Computed values

chalcopyrite silver aluminum ditelluride, temperature: 300, grain: 20, mass of: Ag, mass: 6.9 by Boltzmann equation in r²SCAN, with Ag's mass set to 6.9 => mean phonon thermal conductivity κ_ph for 20 nm grains at 300 K from the Boltzmann transport equation with r2SCAN force constants and an altered mass for one atomic species 1.39 W m⁻¹ K⁻¹
Na2HgI4 in I-42m by r²SCAN+rVV10 => calculated density 4.46 g/cm³, ΔE vs. competing phases 78 meV per atom, atomisation energy per atom 2.17 eV per atom
Cd4SSe2Te in I-42m by r²SCAN+rVV10 => net spin moment 0.00 μ_B/atom
germanium(IV) selenide in P-3m1 by TASK => calculated difference between the minimum direct gap and the fundamental gap with the TASK functional 0.71 eV
CoMnO3 in R-3 by r2SCAN meta-GGA => net spin moment 0.00 μ_B/atom [lab value: saturation moment per atom = 0.14 μB (ilmenite, approximate, per formula unit)]
Au(NO2)(NO3)4 in P21/c by r²SCANh => ion-clamped dielectric constant 2.66, minimum optical phonon frequency at q = 0 40 1/cm, frequency of the highest optical mode at the Γ point (LO–TO splitting included) 2478 1/cm
barium triselenide in P-421m by HSE06 hybrid DFT => calculated minimum direct band gap 1.99 eV [lab value: smallest direct gap = 1.7 eV (powder, optical absorption edge)]
scandium orthoaluminate perovskite by Boltzmann equation in r²SCAN => Wigner coherence term as a fraction of the total lattice thermal conductivity at 300 K (r2SCAN, Boltzmann transport) 5.52 %, max-to-min anisotropy ratio of the phonon thermal conductivity at 300 K from r²SCAN BTE calculations 1.16, 300 K lattice thermal conductivity (LTC) in the lowest-κ direction from r2SCAN Boltzmann transport calculations 10.87 W m⁻¹ K⁻¹, mean phonon Γ/ω (r2SCAN, 300 K) 1.2 %, isotropic average of the lattice thermal conductivity at 300 K at the r2SCAN level 11.74 W m⁻¹ K⁻¹